DFT results

According to DFT (r2SCAN), Co12Pt17 in I-43m, No. 217 has an incompressibility of 237 GPa.

According to DFT (r2SCAN), PdSbSe in P2_13, No. 198 has an incompressibility of 91 GPa.

According to DFT (r2SCAN), Pd2HfSi in Cmcm, No. 63 has an incompressibility of 187 GPa.

At the DFT (r2SCAN) level, TiCu2P in I4_1/amd, No. 141 shows an incompressibility of 168 GPa.

At the DFT (r2SCAN) level, La3PdCu3 in Imm2, No. 44 shows an incompressibility of 53 GPa.

At the r2SCAN+rVV10 level, C16H24Mn2N2O10 in P-1, No. 2 shows an incompressibility of 25 GPa.

At the DFT (r2SCAN) level, ordered Hf0.5Ti0.5O2 in I4_1md, No. 109 shows an incompressibility of 228 GPa. In the lab, Hf0.5Ti0.5O2 (columbite-type (alpha-PbO2), disordered cations, Pbcn) shows a bulk modulus of 147 GPa (ceramic, 300 K, high-pressure x-ray diffraction).

At the DFT (r2SCAN) level, bixbyite Al2O3 in Ia-3 shows an incompressibility of 235 GPa. When Al2O3 (phase not stated) is measured, the bulk modulus is 254.4 GPa (298 K, crystalline).

At the DFT (r2SCAN) level, RhPt3Cu2 in P4/mmm, No. 123 shows an incompressibility of 227 GPa.

At the DFT (r2SCAN) level, NbVMn4 in F-43m, No. 216 shows an incompressibility of 98 GPa.

According to DFT (r2SCAN), LaYO3 in Imma has an incompressibility of 136 GPa.

According to DFT (r2SCAN), La2Zn4AlGe3 in P-4m2, No. 115 has an incompressibility of 79 GPa.